At the DFT (PBE) level, InGa2As3(11-20) surface in P3m1 (film thickness 8.4 Å) shows an ionization energy of 5.0 eV.
According to hybrid DFT (HSE06), Lu2Si2O7(110) surface in C2/m (film thickness 15.9 Å) has an ionization energy of 7.8 eV.
According to DFT (PBEsol), BiCuSeO(100) surface in P4/nmm (film thickness 7.9 Å) has an ionization energy of 4.3 eV.
According to HSE06@PBE, NaSi2N3(110) surface in Cmc2_1 (film thickness 14.3 Å) has an ionization energy of 5.3 eV.
At the optB88-vdW level, In2Ga2AlP5(010) surface in Imm2 (film thickness 7.9 Å) shows an ionization energy of 5.3 eV.
At the PBE0@PBE level, a two-dimensional structure of In3GaSe4 in Pm (2-layer) (remark: doubtful) shows an ionization energy of 6.4 eV.
At the DFT (LDA) level, a sheet of BaPbSn2F8 in C2/m (1 layer) shows an ionization energy of 6.3 eV.
According to hybrid DFT (HSE06), the (11-20) surface of Li5NCl2 in R-3m (9.0 Å film) has an ionization energy of 4.1 eV.
According to DFT (PBEsol), h-WO3(11-20) surface in P6/mmm (film thickness 8.6 Å) has an ionization energy of 6.9 eV.
At the PBE+D3(BJ) level, a two-dimensional structure of HfSnS4 in P2/m (2-layer) shows an ionization energy of 6.5 eV.
According to DFT (PBEsol), the (010) surface of monoclinic HfO2 in P21/c (10.3 Å film) has an ionization energy of 3.7 eV.
According to HSEsol, a two-dimensional structure of CrSiTe3 has an ionization energy of 5.4 eV.
At the DFT (LDA) level, a two-dimensional structure of LaOI in P4/nmm (1L) shows an ionization energy of 6.8 eV.
At the vdW-DF2 level, the (11-20) surface of MgSnN2 in P3m1 (3.5 Å film) shows an ionization energy of 5.7 eV.
According to DFT (PBEsol), a sheet of β-GaSe in P63/mmc (3 layers) has an ionization energy of 5.3 eV. Experimentally, GaSe (P-6m2) has an ionisation energy of 5.4 eV (ultraviolet photoemission in ultrahigh vacuum).
According to PBE+D3(BJ), CdZnS2(11-20) surface in R3m (film thickness 7.9 Å) has an ionization energy of 6.0 eV.
According to DFT (r2SCAN), a sheet of Cd2Br3Cl has an ionization energy of 7.7 eV.
At the HSE06@PBE level, matlockite-type BaFCl(100) surface (film thickness 6.6 Å) shows an ionization energy of 7.0 eV.
At the DFT (r2SCAN) level, MgZn3O4(010) surface in Cm (film thickness 4.9 Å) shows an ionization energy of 6.0 eV.
According to HSEsol, a two-dimensional structure of Th2SeS5 in Pm (1L) (remark: doubtful) has an ionization energy of 6.8 eV.
According to DFT (r2SCAN), zinc-blende GaBi(110) surface (film thickness 9.0 Å) has an ionization energy of 4.2 eV.
At the DFT (PBE) level, the (001) surface of ZnWO4 in P2/c (7.4 Å film) shows an ionization energy of 7.6 eV.
According to DFT (LDA), In2GaAs3(100) surface in I-4m2 (film thickness 4.2 Å) has an ionization energy of 5.2 eV.
At the DFT (LDA) level, the (100) surface of In3Ga2As5 in I-4m2 (8.5 Å film) shows an ionization energy of 4.9 eV.